Simulation summary

Sr$_{2}$Hf$_{3}$O$_{8}$ (C2/m, No. 12) by G0W0 with the Bethe-Salpeter equation (from r2SCAN) (remark: estimated for the indirect exciton, with the direct one at 6.03 eV) => theoretical optical gap by G0W0 and the Bethe-Salpeter equation 5.81 eV
CaGeO3 wollastonite (P-1) by G0W0 with the Bethe-Salpeter equation (from r2SCAN) (remark: estimated for the indirect exciton, with the direct one at 5.89 eV) => theoretical optical gap by G0W0 and the Bethe-Salpeter equation 5.74 eV
magnesium aluminum oxide spinel (Fd$\bar{3}$m, No. 227) by G0W0 with the Bethe-Salpeter equation (from r2SCAN) => theoretical optical gap by G0W0 and the Bethe-Salpeter equation 8.17 eV, energy of the lowest direct exciton by G0W0 and the Bethe-Salpeter equation 8.17 eV, theoretical binding energy of the exciton that the optical gap counts 0.57 eV
zirconium trisulphide (ZrS$_{3}$) (P2$_{1}$/m, No. 11) by G0W0 with the Bethe-Salpeter equation (from r2SCAN) (remark: estimated for the indirect exciton, with the direct one at 2.09 eV) => theoretical optical gap by G0W0 and the Bethe-Salpeter equation 2.01 eV; vs experiment: optical gap 2.17 eV (monoclinic, single crystal, optical transmission)
hexagonal dilithium peroxide (P6$_{3}$/mmc, No. 194) by G0W0 with the Bethe-Salpeter equation (from r2SCAN) => theoretical optical gap by G0W0 and the Bethe-Salpeter equation 4.50 eV, energy of the lowest direct exciton by G0W0 and the Bethe-Salpeter equation 4.50 eV, theoretical binding energy of the exciton that the optical gap counts 1.97 eV; vs experiment: optical gap 3.0 eV (powder, 295 K, UV/Vis diffuse reflectance)
C$_{6}$H$_{7}$O$_{2}$N$_{3}$ (P2$_{1}$2$_{1}$2$_{1}$, No. 19) by G0W0 with the Bethe-Salpeter equation (from r2SCAN) (remark: estimated for the indirect exciton, with the direct one at 2.52 eV) => theoretical optical gap by G0W0 and the Bethe-Salpeter equation 2.14 eV
KLiTiF$_{6}$ (Pnma, No. 62) by G0W0 with the Bethe-Salpeter equation (from r2SCAN) => theoretical optical gap by G0W0 and the Bethe-Salpeter equation 5.73 eV, energy of the lowest direct exciton by G0W0 and the Bethe-Salpeter equation 5.74 eV, theoretical binding energy of the exciton that the optical gap counts 3.61 eV
dipotassium dimolybdate (K$_{2}$Mo$_{2}$O$_{7}$) (P$\bar{1}$, No. 2) by G0W0 with the Bethe-Salpeter equation (from r2SCAN) => theoretical optical gap by G0W0 and the Bethe-Salpeter equation 3.80 eV, energy of the lowest direct exciton by G0W0 and the Bethe-Salpeter equation 3.80 eV, theoretical binding energy of the exciton that the optical gap counts 2.08 eV
breyite (monocalcium silicate) (P$\bar{1}$, No. 2) by G0W0 with the Bethe-Salpeter equation (from r2SCAN) => theoretical optical gap by G0W0 and the Bethe-Salpeter equation 7.29 eV, energy of the lowest direct exciton by G0W0 and the Bethe-Salpeter equation 7.29 eV, theoretical binding energy of the exciton that the optical gap counts 0.69 eV
Rb$_{7}$NbAs$_{4}$ (Pmn2$_{1}$, No. 31) by G0W0 with the Bethe-Salpeter equation (from r2SCAN) (remark: estimated for the indirect exciton, with the direct one at 1.61 eV) => theoretical optical gap by G0W0 and the Bethe-Salpeter equation 1.52 eV; vs experiment: band gap 1.8 eV
Cs$_{2}$Mo$_{3}$O$_{10}$ (C2/c, No. 15) by G0W0 with the Bethe-Salpeter equation (from r2SCAN) => theoretical optical gap by G0W0 and the Bethe-Salpeter equation 3.59 eV, energy of the lowest direct exciton by G0W0 and the Bethe-Salpeter equation 3.67 eV, theoretical binding energy of the exciton that the optical gap counts 2.33 eV
GaSI (Pnnm, No. 58) by G0W0 with the Bethe-Salpeter equation (from r2SCAN) => theoretical optical gap by G0W0 and the Bethe-Salpeter equation 2.47 eV, energy of the lowest direct exciton by G0W0 and the Bethe-Salpeter equation 2.47 eV, theoretical binding energy of the exciton that the optical gap counts 0.28 eV
C$_{16}$H$_{12}$N$_{2}$ClF (P$\bar{1}$, No. 2) by G0W0 with the Bethe-Salpeter equation (from r2SCAN) => theoretical optical gap by G0W0 and the Bethe-Salpeter equation 3.03 eV, energy of the lowest direct exciton by G0W0 and the Bethe-Salpeter equation 3.03 eV, theoretical binding energy of the exciton that the optical gap counts 1.06 eV, binding energy of the lowest singlet exciton on G0W0's levels 1.06 eV
CdAlSbTe (R3m) by G0W0 with the Wannier-Mott model (from r2SCAN) (remark: with the binding by the Wannier-Mott model) => theoretical optical gap by G0W0 and the Bethe-Salpeter equation 1.92 eV, energy of the lowest direct exciton by G0W0 and the Bethe-Salpeter equation 1.92 eV
Hg$_{2}$Mo$_{2}$O$_{7}$ (P2/c, No. 13) by G0W0 with the Bethe-Salpeter equation (from r2SCAN) (remark: estimated for the indirect exciton, with the direct one at 3.47 eV) => theoretical optical gap by G0W0 and the Bethe-Salpeter equation 3.33 eV
MgCdSe2 (P-4m2) by G0W0 with the Wannier-Mott model (from r2SCAN) (remark: with the binding by the Wannier-Mott model) => theoretical optical gap by G0W0 and the Bethe-Salpeter equation 3.02 eV, energy of the lowest direct exciton by G0W0 and the Bethe-Salpeter equation 3.02 eV
lithium calcium germanate (Li$_{2}$CaGeO$_{4}$) (I$\bar{4}$2m, No. 121) by G0W0 with the Bethe-Salpeter equation (from r2SCAN) => theoretical optical gap by G0W0 and the Bethe-Salpeter equation 6.73 eV, energy of the lowest direct exciton by G0W0 and the Bethe-Salpeter equation 6.79 eV, theoretical binding energy of the exciton that the optical gap counts 0.60 eV
monoclinic indium digermanate by G0W0 with the Bethe-Salpeter equation (from r2SCAN) => theoretical optical gap by G0W0 and the Bethe-Salpeter equation 4.25 eV, energy of the lowest direct exciton by G0W0 and the Bethe-Salpeter equation 4.25 eV, theoretical binding energy of the exciton that the optical gap counts 0.28 eV; vs experiment: band gap 4.43 eV
AuGaI$_{4}$ (I$\bar{4}$, No. 82) by G0W0 with the Bethe-Salpeter equation (from r2SCAN) => theoretical optical gap by G0W0 and the Bethe-Salpeter equation 2.96 eV, energy of the lowest direct exciton by G0W0 and the Bethe-Salpeter equation 2.96 eV, theoretical binding energy of the exciton that the optical gap counts 0.23 eV
ZrSnO$_{4}$ (Cmmm, No. 65) by G0W0 with the Bethe-Salpeter equation (from r2SCAN) => theoretical optical gap by G0W0 and the Bethe-Salpeter equation 4.09 eV, energy of the lowest direct exciton by G0W0 and the Bethe-Salpeter equation 4.09 eV, theoretical binding energy of the exciton that the optical gap counts 0.27 eV
C$_{12}$H$_{7}$O$_{3}$F (P$\bar{1}$, No. 2) by G0W0 with the Bethe-Salpeter equation (from r2SCAN) => theoretical optical gap by G0W0 and the Bethe-Salpeter equation 3.84 eV, energy of the lowest direct exciton by G0W0 and the Bethe-Salpeter equation 3.84 eV, theoretical binding energy of the exciton that the optical gap counts 1.31 eV, binding energy of the lowest singlet exciton on G0W0's levels 1.31 eV
strontium dialuminate (SrAl$_{4}$O$_{7}$) (C2/c, No. 15) by G0W0 with the Bethe-Salpeter equation (from r2SCAN) => theoretical optical gap by G0W0 and the Bethe-Salpeter equation 6.26 eV, energy of the lowest direct exciton by G0W0 and the Bethe-Salpeter equation 6.26 eV, theoretical binding energy of the exciton that the optical gap counts 0.70 eV; vs experiment: SrAl4O7 (C2/c): optical gap 5.11 eV (powder, doped with 15% Dy3+, combustion synthesis, UV absorption)
Al4SnO8 (C2/m) by G0W0 with the Bethe-Salpeter equation (from r2SCAN) => theoretical optical gap by G0W0 and the Bethe-Salpeter equation 5.96 eV, energy of the lowest direct exciton by G0W0 and the Bethe-Salpeter equation 6.04 eV, theoretical binding energy of the exciton that the optical gap counts 0.75 eV
K$_{2}$Sn$_{2}$S$_{5}$ (C2/c, No. 15) by G0W0 with the Bethe-Salpeter equation (from r2SCAN) (remark: estimated for the indirect exciton, with the direct one at 2.60 eV) => theoretical optical gap by G0W0 and the Bethe-Salpeter equation 2.38 eV; vs experiment: band gap 2.36 eV (monoclinic)